DFT results

In3Zn2 in P-3m1, #164; DFT-LDA; E_form 0.1 eV/atom
BiLi12Sb3 in Pm-3m, #221; HSE06@PBE; calculated band-gap energy 0.9 eV
La2Mg3Sr in P4/mmm, #123; HSE06 hybrid DFT; near-Fermi-level density of states (DOS, window half-width ≈ 0.2 eV) 0.767 states/eV per atom
InNiRuSc in F-43m, #216; HSE06 hybrid DFT; atomic volume 16 Å³ per atom
AlInO6SnSr in R3, #146, +1% equibiaxial strain in (11-20); PET-OMat-S (machine-learned potential); atomic volume 15 Å³ per atom
Fe5Ge2Mo in P-4m2, #115; r2SCAN+rVV10 (remark: doubtful: it includes the strain energy of another functional's geometry); E_form 0.0 eV/atom
Cu2InRh in P4/mmm, #123; DFT (PBEsol) (remark: without LO-TO splitting); top zone-centre optical mode 230 cm-1
InGa3As3Sb in Pm, on the lattice of InGa3P3Sb; HSE06 hybrid DFT (remark: without LO-TO splitting); top zone-centre optical mode 282 cm-1
Sr2SnO3Se in Ama2; GW (G₀W₀@r2SCAN); calculated lowest direct band-gap energy E_dir 4.070 eV
CdKLiTe2 in I-4m2, #119; DFT (PBEsol); static relative permittivity 13
Ni2Ti in Fd-3m, #227; DFT (PBEsol) (remark: without LO-TO splitting); top zone-centre optical mode 420 cm-1
Mo4NbPt2Ru in P-4m2, #115; DFT (PBEsol); E_form -0.2 eV/atom
Na2CdBr4 in Cmmm; PBEsol+D3(BJ); effective mass of electrons 0.33 m_0
BiBrCl5HgRb in P1, #1; HSE06 hybrid DFT; calculated band-gap energy 4.0 eV
AlCo2Si2 in P-3m1, #164, +2% equibiaxial strain in (0001); r2SCAN meta-GGA; (0001) out-of-plane strain -0.906 %
O4Pb3 in Pbam, #55, +1.5% equibiaxial strain in (100); r2SCAN meta-GGA; atomic volume 17 Å³ per atom; vs experiment: unstrained O4Pb3 (P42/mbc): volume 18.20 Å³/atom (293 K, diffraction)
Ag2LaZn in R-3m, #166, lattice fixed to that of MgLaAg2; HSE06 hybrid DFT (remark: without LO-TO splitting); top zone-centre optical mode 134 cm-1
wurtzite CdS in P63mc, #186, uniaxial strain ε = +0.5% along [1-100]; PET-OMat-S (machine-learned potential); elastic strain energy 0.106 meV/atom; axial stress under uniaxial loading (tensile positive) 0.253 GPa
Ba2N2H in C2/c, +2% biaxial strain in the (001) plane; r2SCAN meta-GGA; calculated band-gap energy 0.0 eV
Na2SnZrSe2S2 in P2/m; rSCAN (remark: doubtful: it includes the strain energy of another functional's geometry); E_form -1.3 eV/atom
Cu4Hg2SiGeS8 in Pm; PBEsol+U; harmonic average of the effective mass of holes over crystal directions 0.390 m_0
CaO6P2Pd in R3, #146; r2SCAN meta-GGA (remark: without LO-TO splitting); top zone-centre optical mode 1255 cm-1
PbGe4S2Se3 in R3m; r2SCAN meta-GGA; effective mass of electrons 0.27 m_0
BaBeO4Sn in Cm, #8; DFT (PBEsol); E_form -2.3 eV/atom